DFT results

## cubic perovskite BaRuO₃ (Pm3̄m, #221)
PBEsol results
theoretical energy band gap: 0.00 eV

## wurtzite MgS
PBEsol results
remark: without LO-TO splitting
highest-frequency Γ mode without LO–TO splitting: 339 cm⁻¹
experiment: MgS (Fm-3m): highest zone-centre phonon = 240 cm⁻¹ (infrared spectroscopy)

## HfSiC₂ (R3m, #160), -2% uniaxial deformation along [0001]
optB88-vdW results
volume per atom: 13.0 Å3/atom

## rock-salt BaSe (Fm-3m)
r2SCAN results
density: 4.896 g/cm³
average nearest-neighbour interatomic distance: 3.323 Å
unit-cell parameter a: 6.645 Å
average of the 6 shortest interatomic distances from the Se site: 3.323 Å
experiment: density = 4.937 g/cm³, a = 6.62 Å (rock-salt)

## Ta2ZrC3 (I4/mmm), on the lattice of Hf2ZrC3
LDA results
electronic DOS in a window of about ±0.2 eV centered on the Fermi energy: 0.320 states/eV per atom

## cubic BN, biaxial ε_∥ = +0.5%, (111) plane
SevenNet-0 (machine-learned potential) results
energy relative to the unstrained structure: 0.811 meV per atom
mean in-plane stress σ_∥ (positive = tensile): 4.367 GPa

## HfVB₂ (P4/mmm, #123)
r2SCAN results
compression modulus: 192 GPa

## LaAlGe (I4₁md, #109)
PET-OMAD-S (machine-learned potential) results
volume per atom: 22.9 Å3/atom
experiment: volume = 23.23 Å³/atom (diffraction)